Calculated properties

* NaAl11N12 [R3], widely separated impurity pair: SOGGA calculated widest gap in the density of states around EF 3.265 eV, calculated gap between the highest occupied and lowest unoccupied levels 0.000 eV
* Hf3PtSe8 [P-3m1], Pt_Se^0 center (site 4 of 4), 48-atom simulation cell: HSE06+D3(BJ) calculated widest gap in the density of states around EF 0.662 eV, calculated gap between the highest occupied and lowest unoccupied levels 0.662 eV
* sodium hexafluorotitanate (Na2TiF6) [P-31m]: DD-r2SCANH calculated widest gap in the density of states around EF 10.93 eV, calculated gap between the highest occupied and lowest unoccupied levels 10.93 eV
* AsOF [Pna21]: GW (G0W0@r2SCAN) calculated widest gap in the density of states around EF 6.772 eV, calculated gap between the highest occupied and lowest unoccupied levels 6.772 eV
* chalcopyrite copper aluminum disulfide [I-42d], Ti_Al center, site fraction 1/8: GGA-PBEsol calculated widest gap in the density of states around EF 0.984 eV, calculated gap between the highest occupied and lowest unoccupied levels 0.000 eV [experiment: undoped CuAlS2 (I-42d): band gap 3.4 eV]
* InNH5OF4 [P-1]: HSE calculated widest gap in the density of states around EF 7.097 eV, calculated gap between the highest occupied and lowest unoccupied levels 7.097 eV
* La2HfZrO7 [Imma]: HSE calculated widest gap in the density of states around EF 5.721 eV, calculated gap between the highest occupied and lowest unoccupied levels 5.721 eV
* Sr3Ga2As4 [C2/c], neutral Ga vacancy, 36-atom cell: DD-RSH-CAM calculated widest gap in the density of states around EF 0.570 eV, calculated gap between the highest occupied and lowest unoccupied levels 0.455 eV, total magnetization of the cell 1 μB, largest single-site spin moment (m_max) 0.319 μB
* Cd6ZnS2Se5 [R3m], Ga_Cd center (site 1 of 6), site fraction 1/24: HSE calculated widest gap in the density of states around EF 1.132 eV, calculated gap between the highest occupied and lowest unoccupied levels 0.000 eV
* Y2CS [R-3m], V_S^0 center, 28-atom simulation cell: r²SCAN calculated widest gap in the density of states around EF 0.454 eV, calculated gap between the highest occupied and lowest unoccupied levels 0.026 eV
* orthorhombic magnesium silicon nitride [Pna21], Sb_Mg center, site fraction 1/8: HSE03 calculated widest gap in the density of states around EF 1.182 eV, calculated gap between the highest occupied and lowest unoccupied levels 0.975 eV, total magnetization of the cell 1 μB, largest single-site spin moment (m_max) 0.208 μB [experiment: undoped MgSiN2 (Pna21): band gap 5.6 eV (X-ray emission and absorption)]
* Zn3Mo2O9 [P21/m]: M06-SX calculated widest gap in the density of states around EF 5.098 eV, calculated gap between the highest occupied and lowest unoccupied levels 5.098 eV
* beta-As2Te3 [R-3m], Rh substituting for As, 1 in 14: HISS calculated widest gap in the density of states around EF 0.808 eV, calculated gap between the highest occupied and lowest unoccupied levels 0.808 eV [experiment: undoped As2Te3 (C2/m): band gap 1.0 eV (298 K)]
* chalcopyrite copper gallium sulfide: TM calculated widest gap in the density of states around EF 1.048 eV, calculated gap between the highest occupied and lowest unoccupied levels 1.048 eV [experiment: band gap 2.4 eV (chalcopyrite)]
* Rb2LiAsO4 [P21], Ba_Rb center (7-fold site), site fraction 1/8: HISS calculated widest gap in the density of states around EF 2.803 eV, calculated gap between the highest occupied and lowest unoccupied levels 2.286 eV, total magnetization of the cell 1 μB, largest single-site spin moment (m_max) 0.241 μB
* KBS2 [R-3c], substitutional Rb impurity at the K site, 1 out of 6: HSE calculated widest gap in the density of states around EF 3.857 eV, calculated gap between the highest occupied and lowest unoccupied levels 3.857 eV
* scandium(III) sulfide (Sc2S3) [Fddd]: OFR2 calculated widest gap in the density of states around EF 1.198 eV, calculated gap between the highest occupied and lowest unoccupied levels 1.198 eV [experiment: optical gap 2.53 eV (at an unstated temperature, by diffuse reflectance, on a powder)]
* tetragonal zircon bismuth vanadate [I41/amd]: r²SCAN calculated widest gap in the density of states around EF 2.832 eV, calculated gap between the highest occupied and lowest unoccupied levels 2.832 eV
* In2ZrSe3 [P21/m], S_Se center (3-fold site), site fraction 1/12: HSE calculated widest gap in the density of states around EF 0.288 eV, calculated gap between the highest occupied and lowest unoccupied levels 0.288 eV
* beryllium diphosphide (BeP2) [C2/c]: r2SCAN+rVV10 calculated widest gap in the density of states around EF 1.018 eV, calculated gap between the highest occupied and lowest unoccupied levels 1.018 eV
* wolframite InTaO4 [P2/c]: SCAN+rVV10 calculated widest gap in the density of states around EF 4.180 eV, calculated gap between the highest occupied and lowest unoccupied levels 4.180 eV
* Ca2NI [P63/mmc], Sr substituting for Ca, 1 in 16: DD-r2SCANH calculated widest gap in the density of states around EF 4.013 eV, calculated gap between the highest occupied and lowest unoccupied levels 4.013 eV
* KNaTa2O6 [Fm-3m]: HSE12+SOC calculated widest gap in the density of states around EF 3.985 eV, calculated gap between the highest occupied and lowest unoccupied levels 3.985 eV
* half-Heusler TiPtGe, Na_Ge center, site fraction 1/8: HSE (remark: doubtful: the moment doesn't fit the electron count, so bands are partly filled on this k-mesh) calculated widest gap in the density of states around EF 0.451 eV, calculated gap between the highest occupied and lowest unoccupied levels 0.000 eV, total magnetization of the cell 1.25 μB, largest single-site spin moment (m_max) 0.417 μB